Computed values

## NbP in I41md, +2.25% biaxial strain in the (001) plane
DFT-r2SCAN results
V/N: 16.5 Å^3/atom

## half-Heusler LiZnN, -0.8% (110) biaxial strain
PBE+D3 results
V/N: 9.5 Å^3/atom
measured: unstrained LiZnN (F-43m): volume 9.67 Å³/atom (diffraction)

## CoNi2Cu in Cmmm
EAM (force field) results
V/N: 11.2 Å^3/atom

## Cu3In2AlO6 in C2/m, +4.5% strain applied along the [001] axis
DFT-PBE results
V/N: 12.9 Å^3/atom

## CdHgSTe in P3m1, +2.4% uniaxial strain along [0001]
r²SCAN+D3(BJ) results
V/N: 30.1 Å^3/atom

## Co3NiSi8 in C2/m, -1.5% (100) biaxial strain
GFN1-xTB (tight binding) results
V/N: 13.7 Å^3/atom

## Ag5FBr4 in I4/mmm, at a pressure of 6 GPa
GFN1-xTB (tight binding) results
V/N: 22.4 Å^3/atom

## Gd2SiMoO8 in I-4, -0.75% (001) biaxial strain
DFT-PBEsol results
V/N: 11.7 Å^3/atom

## Ga3Al2BN6 in Cm
PET-OMAD-S (machine-learned potential) results
V/N: 10.1 Å^3/atom

## ScGa2Y3N6 in C2/m
DFT-PBEsol results
V/N: 12.2 Å^3/atom

## 2H-SiC in P63mc, +1% (0001) biaxial strain
GFN1-xTB (tight binding) results
V/N: 11.5 Å^3/atom
measured: unstrained SiC (P63mc): volume 10.34 Å³/atom (diffraction)

## IrNi3Ge4 in P21/m
DFT-PBE results
V/N: 14.4 Å^3/atom

## YNbCoAu in Amm2
DFT-r2SCAN results
V/N: 18.8 Å^3/atom

## α-cristobalite SiO2 in P41212, +1% (110) biaxial strain
PET-OMAD-S (machine-learned potential) results
V/N: 15.2 Å^3/atom
measured: unstrained SiO2 (P41212): volume 14.35 Å³/atom (diffraction)

## BiTaO4 in Pmn21
DFT-PBEsol results
V/N: 14.0 Å^3/atom
measured: BiTaO4 (Pnna): volume 13.72 Å³/atom (diffraction)

## PbSn4Se5 in I4/mmm, +2.4% (001) biaxial strain
DFT-r2SCAN results
V/N: 28.9 Å^3/atom